compound & symmetry & case & method & remark & result & experiment \\
\hline
B2 ZrRu & Pm-3m & - & WC & - & density of states within about 0.2 eV of the Fermi energy 0.303 states/eV per atom; ⟨v_F⟩ 6.015 10⁵ m/s; direction-averaged Drude plasma frequency 4.724 eV; bulk resistivity × MFP, directional mean 16.89 10⁻¹⁶ Ω m² & - \\
ordered Mg₀.₅Zn₀.₅Se & P3m1, No. 156 & - & GW (G0W0 from PBE) & - & computed E_g 2.7 eV & - \\
HfTa₃C₂O₂ & P3m1, No. 156 & - & DFT (PBE) & - & density of states within about 0.2 eV of the Fermi energy 0.389 states/eV per atom & - \\
Y3TaO7 & C2221 & - & DFT (PBEsol) & - & formation energy per atom -3.5 eV per atom & - \\
Na₂SbNO₆ & R32, No. 155 & - & DFT (PBEsol) & doubtful & electron effective mass m* 0.80 mₑ & - \\
Pt₃Cd₄ & C2/m, No. 12 & - & PET-OMat-S (machine-learned potential) & - & volume 21 Å^3/atom & - \\
half-Heusler ScNiSb & F4̄3m, No. 216 & - & DFT (PBE) & - & B_0 104 GPa & - \\
WZrTe4 & P-6m2 & - & rev-vdW-DF2 & - & crystal density 7.872 g/cm^3; avg. NN distance r_NN 2.825 Å; a 3.690 Å; c lattice constant 14.05 Å; ⟨d_NN⟩ (Zr site, 6-fold coordination) 2.884 Å & - \\
FePtPdNi & Pmmm, No. 47 & - & DFT (PBE) & - & longest Pt bond length in the first coordination shell 2.728 Å & - \\
zinc-blende gallium monophosphide & F4̄3m, No. 216 & - & DFT (r2SCAN) & - & volume 21 Å^3/atom & volume 20.24 Å³/atom (diffraction) \\
GeSc₂Te₄ & - & 2D sheet, uniaxial strain ε_xx = +1.6%, x ∥ shortest lattice vector & SCAN & - & electron affinity (EA) 4.5 eV & - \\
Cs₆OBr₄ & R3̄c, No. 167 & (0001) in-plane biaxial strain of -0.8% & PET-OMAD-S (machine-learned potential) & - & E_strained − E_unstrained 0.365 meV atom⁻¹; mean in-plane stress (negative in compression) -0.181 GPa & - \\
In8P5As3 & Pm & - & GFN1-xTB (tight binding) & - & B_0 62 GPa & - \\
ordered Sr₀.₅Ba₀.₅Hf₀.₅Ti₀.₅O₃ & P4/mmm, No. 123 & - & rSCAN & - & electron effective mass m* 0.71 mₑ & - \\
MoNiSi₂ & P2₁, No. 4 & - & DFT (PBEsol) & - & ⟨d_NN⟩ (Mo site, 13-fold coordination) 2.692 Å & - \\
SrCeO₃ (strontium cerium oxide) & P3m1, No. 156 & (0001) in-plane biaxial strain of -2% & MACE-MPA-0 (machine-learned potential) & - & volume 15 Å^3/atom & - \\
ordered KTa₀.₅Nb₀.₅O₃ & P4/mmm, No. 123 & - & MACE-MPA-0 (machine-learned potential) & - & Debye temperature from elastic constants 609.0 K & - \\
CuAl₂B₆ & R3̄m, No. 166 & - & DFT (PBEsol) & - & density of states within about 0.2 eV of the Fermi energy 0.161 states/eV per atom & - \\
SnSiO4 & Pmn21 & +1.5% biaxial strain in the (100) plane, other dimensions held & DFT (PBEsol) & - & lowest optical phonon frequency at Γ (imaginary shown as negative) 121.6 cm^-1; average high-frequency dielectric constant 4.182; direction-averaged n(0) 2.045 & - \\
HfSiC₂ & P6₃mc, No. 186 & - & hybrid DFT (HSE06) & - & computed E_g 1.7 eV & - \\
Ga2NAs & P-4m2 & on the lattice of Ga2NP & PET-OMat-S (machine-learned potential) & - & C44 60.48 GPa & - \\
Li₄PCl & R3̄m, No. 166 & (0001) in-plane biaxial strain of -3% & DFT (PBEsol) & - & computed E_g 0.6 eV & - \\
beta-lithium orthophosphate & - & uniaxial [001] strain of +2.4%, laterally clamped & HSE06@PBE & - & computed smallest direct gap 7.619 eV & unstrained Li3PO4 (γ, Pnma): band gap 8.0 eV (single crystal) \\
In₃BN₄ & P3m1, No. 156 & - & DFT (r2SCAN) & - & computed E_g 0.4 eV & - \\